Q: What does r2SCAN give for MnZnTi2O6 in R3?
A: The unit-cell parameter a is 5.099 angstrom and the c is 14.03 angstrom.

Task: estimate the SevenNet-l3i5 (machine-learned potential) result for a (100)-oriented surface of HfTi2O in Cmmm (9.2 Å film).
Answer: surface energy 1.04 J/m2

Task: estimate the PBEsol result for the (100) surface of Sc4Ru3Co in I4/mmm (6.7 Å film).
Answer: electron work function 4.27 eV

Task: estimate the HSE06 result for Te substituting for As (next to 4 In) in In3Ga2As2Sb3 in R3m (1 in 8) (remark: doubtful).
Answer: substitution energy E_sub 0.45 eV

Task: estimate the PBEsol result for Si substituting for Ru in RuB2 in Pmmn (1 in 8).
Answer: DOS within ~0.4 eV of E_F 0.262 states/eV per atom

Task: estimate the r2SCAN-L result for MgNiGa in P-62m.
Answer: E_f -0.26 eV atom⁻¹

Task: estimate the r2SCAN result for a (100)-oriented surface of Pt2PdB in Cmcm (8.4 Å film).
Answer: electron work function 5.16 eV

Task: estimate the r2SCAN+D4 result for a (001)-oriented surface of Ag4Cu3 in C2/m (7.5 Å film) (remark: doubtful).
Answer: DOS within ~0.2 eV of E_F 0.326 states/eV per atom

Q: What does HSE06 give for BaSrZnSeO6 in F-43m (remark: doubtful: the cell and its end members may not have kept one structure)?
A: The mixing enthalpy with respect to Fm-3m Ba2ZnSeO6 and Fm-3m Sr2ZnSeO6 is 8.965 meV per atom.

Task: estimate the HSE06 result for the point defect Au_Ge in germanium disulfide (GeS2) in I-42d (1 in 10).
Answer: calculated largest eigenvalue gap in the neighborhood of the Fermi level 1.353 eV, calculated electronic gap between occupied and empty levels 0.350 eV, total spin magnetic moment of the cell 1 μB and largest on-site spin moment 0.123 μB
Experimentally, undoped GeS2 (amorphous) has an optical gap of 3.07 eV.

Q: What does GAM give for a (100)-oriented surface of LaRhGeO in P4/nmm (8.2 Å film) (remark: doubtful: it includes the strain energy of another functional's geometry)?
A: The surface energy is 1.00 J/m2.

Task: estimate the r2SCAN result for a neutral Ru vacancy (site 1 of 2) in Ti4Ru2NiAl9 in P4mm (32-atom cell, from the pure elements).
Answer: E_f 1.84 eV

Task: estimate the optPBE-vdW result for the point defect Si_Ge in Ag2GeSSe2 in Cmc2_1 (1 in 6) (remark: doubtful: it includes the strain energy of another functional's geometry).
Answer: substitution energy E_sub -0.56 eV

Q: What does r2SCAN+rVV10 give for the point defect Va_S (q = 0) (site 3 of 5) in Mg2Cd4S5Se in Cm (36-atom cell)?
A: The calculated largest eigenvalue gap in the neighborhood of the Fermi level is 2.262 eV and the calculated electronic gap between occupied and empty levels is 2.262 eV.

Task: estimate the PET-OMat-S (machine-learned potential) result for NaCl-type magnesium telluride.
Answer: average volume per atom 26.6 Å3/atom
As measured, MgTe (P63mc) has a volume of 32.42 Å³/atom (diffraction).

Q: What does MACE-MPA-0 (machine-learned potential) give for SrCaGe4O10 in P1?
A: The Debye temperature (elastic) is 380.4 K.

Task: estimate the HSE06 result for a (100)-oriented surface of B3N2As in I-4m2 (4.2 Å film) (remark: doubtful: the run may have ended in a false, metastable or unconverged electronic or spin state).
Answer: calculated band gap 0.00 eV

Q: What does r2SCAN give for a (110)-oriented surface of Ba2Sr8Mg in C2/m (12.1 Å film)?
A: The surface energy is 0.39 J/m2.

Q: What does SevenNet-0 (machine-learned potential) give for WMo2Cr in P4/mmm?
A: The E_f is -0.02 eV atom⁻¹.

Task: estimate the r2SCAN result for a (010)-oriented surface of Ba3Ge4 in Immm (10.0 Å film).
Answer: surface energy 0.79 J/m2

Q: What does PBEsol give for a (100) surface slab of cobalt distannide (CoSn2) (about 13 Å thick)?
A: The DOS within ~0.2 eV of E_F is 0.695 states/eV per atom.

Task: estimate the r2SCAN result for FeMnCo2Ni8 in P-31m.
Answer: average volume per atom 10.9 Å3/atom

Q: What does HSE06+D3(BJ) give for BeSe17 in P1?
A: The calculated largest eigenvalue gap in the neighborhood of the Fermi level is 0.945 eV and the calculated electronic gap between occupied and empty levels is 0.945 eV.

Task: estimate the HISS result for a (010)-oriented surface of Ag4Al3 in Cm (5.9 Å film) (remark: doubtful: it includes the strain energy of another functional's geometry).
Answer: surface energy 0.99 J/m2